GaAlTe$_2$ in P-6m2; DFT (r2SCAN); calculated E$_g$ (direct) 1.532 eV
omega-phase Nb; r2SCAN+rVV10; atomic volume 18.5 A^3/atom; vs lab value: Nb (Im-3m): volume 18.56 Å³/atom (diffraction)
Cu$_4$Al in C2/m; DFT-PBEsol; atomic volume 11.8 A^3/atom
Hf$_2$Si in I4/mcm, under uniaxial strain of -1% in the [110] direction; r2SCAN+SOC; atomic volume 18.4 A^3/atom
anatase TiO2 in I41/amd, +1.6% biaxial strain in the (001) plane, other dimensions held; PET-OMat-S (machine-learned potential); E$_{strained}$ − E$_{unstrained}$ 8.411 meV atom⁻¹; average in-plane stress (tensile positive) 6.861 GPa
EuInAlGe$_2$ in P3m1; DFT-PBEsol (remark: without LO-TO splitting); highest phonon wavenumber at q = 0 (without LO–TO splitting) 261 cm-1
InMnVCl$_6$ in P312; DFT-PBEsol; bulk elastic modulus 19 GPa
orthorhombic OsB$_2$; TPSS; atomic volume 9.2 A^3/atom; vs lab value: volume 9.14 Å³/atom (diffraction)
Sr$_4$HfPbO$_8$ in P2/m, +6.75% [001]/[010] shear strain; evGW0@PBEsol; calculated bandgap energy 3.25 eV
Cs$_2$MgH$_4$ in I4/mmm, under uniaxial strain of +0.8% in the [100] direction; SevenNet-l3i5+D3(BJ) (machine-learned potential); lowest optical-branch frequency at the BZ center (negative for an imaginary mode) -245.1 cm-1
CrSnO$_2$ in P6$_3$/mmc; LDA (VWN); magnetization M 0.73 μB/atom
ZrPtSn in F-43m, +3% uniaxial strain along [001], other dimensions held; PET-OMAD-S (machine-learned potential); E$_{strained}$ − E$_{unstrained}$ 11.65 meV atom⁻¹; longitudinal stress in uniaxial tension (+) or compression (−) 5.722 GPa